First-principles data

Li2TlI3 (space group P-4m2), under 3 GPa pressure / vdW-DF3-opt1 / cell volume per atom: 29.3 A^3/atom
NbW3Mo2C3 (space group P3m1) / GGA-PBEsol / cell volume per atom: 12.5 A^3/atom
ZnSe, +1.5% axial strain in the [001] direction / r2SCAN+D3(BJ)-ATM / cell volume per atom: 22.5 A^3/atom [expt.: unstrained ZnSe (F-43m): volume 22.76 Å³/atom (diffraction)]
HfTiVN3 (space group P3m1), (0001) in-plane biaxial strain of -1.6% / GGA-PBEsol / cell volume per atom: 9.6 A^3/atom